| Formula | Symmetry | System | Method | Remark | Result | expt. |
|---|---|---|---|---|---|---|
| Al2NP | R3m | Mg substituting for Al (4-fold site), 1 in 14 | DFT (LDA) | doubtful: the moment doesn't fit the electron count, so bands are partly filled on this k-mesh | net spin moment of the cell 0.623 μB; largest spin moment on one atom 0.052 μB | - |
| Mg5SSe3Te(100) | Imm2 | 4.3 Å film | AM05 | doubtful: it includes the strain energy of another functional's geometry | surface energy 0.40 J/m² | - |
| TiNbCN | P3m1 | - | DFT-PBEsol | - | formation energy -0.85 eV per atom | - |
| Mo3SeS5 | - | two-dimensional crystal | PET-OMat-S (machine-learned potential) | doubtful: the cell and its end members may not have kept one structure | energy of mixing from MoSe2 and MoS2 as such sheets -0.253 meV/atom | - |
| InAl2BSb4 | R3m | (11-20) surface, 8.4 Å film | DFT-PBE | doubtful: it includes the strain energy of another functional's geometry | surface energy 0.28 J/m² | - |
| CoC2N2S2 | C2/m | neutral S vacancy, 28-atom cell | rVV10 | - | mean outward shift of the defect site's first shell of neighbours 0.002 Å; largest shift of a host atom 0.246 Å | - |
| GeSi2N4 | Pm | - | DFT-PBE | - | lattice constant a 7.803 Å; lattice constant b 2.986 Å; lattice constant c 7.813 Å | - |
| TiCrV2O8 | C2/m | - | DFT (LDA) | doubtful | density of states within about 0.4 eV of the Fermi level 0.297 states/eV per atom; spin polarisation near the Fermi level -51.77 % | - |
| WMo3S3Se5 | P3m1 | As replacing Se (site 3 of 5), 20% As | PBE+D3(BJ) | - | lattice constant a 3.210 Å; lattice constant c 24.87 Å; mean distance from the doped site to its 3 nearest neighbours 2.572 Å; change in volume per atom -1.494 % | - |
| rutile HfO2(001) | - | 6.4 Å film | DFT-PBEsol | - | theoretical smallest direct gap 4.278 eV | bulk HfO2 (monoclinic, P21/c): smallest direct gap 5.61 eV (powder, 300 K, diffuse reflectance) |
| HfZrO4 | P2_1 | neutral antisite Zr on the Hf sublattice, 24-atom cell | DFT-PBE | - | theoretical widest gap near the Fermi level 4.027 eV; theoretical gap between filled and empty levels 4.027 eV | - |
| B27 TiSi | - | - | DFT-PBEsol | - | formation energy -0.85 eV per atom | formation enthalpy -143 kJ/mol, or -0.741 eV/atom (mass spectrometry) |